Calculated properties

crystal & symmetry & case & theory & remark & E$_{vac}$ − E$_F$ [eV] & lab value \\
\hline
Mo$_3$Ag & Cmmm, orthorhombic & (0 1 0) slab, 6.5 Å film & r2SCAN & - & 4.6 & - \\
Pd$_3$In$_2$As & Cmc2$_1$, orthorhombic & (0 1 0) slab, 10.2 Å film & HSE06 & - & 4.4 & - \\
Be$_6$NiZn & R$\bar{3}$m, rhombohedral & (11$\bar{2}$0) slab, 7.3 Å film & r2SCAN+rVV10 & - & 5.1 & - \\
ZrTi2Se6 & C2/m & sheet, 2 layers & r2SCAN+D3(BJ) & - & 5.5 & - \\
Hf$_3$SSe$_2$Te$_3$ & R3, rhombohedral & free-standing 2D crystal, 2 layers & PBEsol & doubtful & 4.9 & - \\
InSbTe$_2$ & - & free-standing 2D crystal & HSE06 & - & 4.0 & - \\
Au$_2$Ag$_3$ & - & film, in (0001) orientation,, about 12 Å thick ({111} on the underlying cubic axes), with Pd for the outermost Ag & PBEsol & doubtful & 5.3 & - \\
BaCo$_2$B$_2$ & I4/mmm, tetragonal & (1 0 1) slab, 13.7 Å film & mBEEF & - & 3.8 & - \\
Co2Pt2Cu & Imm2 & (110) surface, 6.4 Å film & r2SCAN & - & 5.2 & - \\
Mg$_4$ZnGa & P4/mmm, tetragonal & (1 1 0) slab, 4.6 Å film & r2SCAN & - & 3.6 & - \\
ordered MoSe$_{1.5}$Te$_{0.5}$ & - & I at the Se position (site 2 of 3) in a sheet, 1 in 18 & HSE06 & doubtful & 4.4 & - \\
Hf2CuGa2 & P4/mbm & (100) surface, 12.7 Å film & r2SCAN & - & 4.1 & - \\
Ta$_4$AuC$_2$As & P$\bar{6}$m2, hexagonal & (11$\bar{2}$0) slab, 4.8 Å film & HSE06 & - & 4.1 & - \\
Au$_5$Zn$_2$Al$_2$ & C2/m, monoclinic & (0 0 1) slab, 10.4 Å film & r2SCAN & - & 4.5 & - \\
La$_2$PtPd & R$\bar{3}$m, rhombohedral & (11$\bar{2}$0) slab, 4.2 Å film & PBEsol & - & 3.3 & - \\
V4MoMn5 & P4/mmm & (101) surface, 11.2 Å film & r2SCAN+rVV10 & - & 4.0 & - \\
SrNiGa$_3$ & I4mm, tetragonal & (1 0 0) slab, 4.3 Å film & r2SCAN & - & 3.4 & - \\
V$_5$Cr$_3$ & - & film, in (110) orientation,, about 8 Å thick, with Ti for the outermost Cr & PBEsol & - & 4.7 & - \\
hcp Ca & - & (0001) slab, 12.8 Å film & PBEsol & - & 3.1 & Ca (Fm-3m): work function = 2.87 eV \\
LaPdSn2 & Cmcm & (001) surface, 4.6 Å film & r2SCAN+SOC & - & 4.3 & - \\
WSnS$_2$Se$_2$ & - & free-standing 2D crystal & BEEF-vdW & doubtful & 6.0 & - \\
NbW$_4$S$_{10}$ & Cm, monoclinic & free-standing 2D crystal, 1 layer & rVV10 & - & 5.8 & - \\
Co2PtAl3 & - & (110) film, about 8 Å thick (on the ordered crystal's own axes), with Ru for the outermost Al & HISS & doubtful & 4.9 & - \\
BaFeSi3 & - & (100) film, about 8 Å thick (on the ordered crystal's own axes) & LDA & - & 3.5 & - \\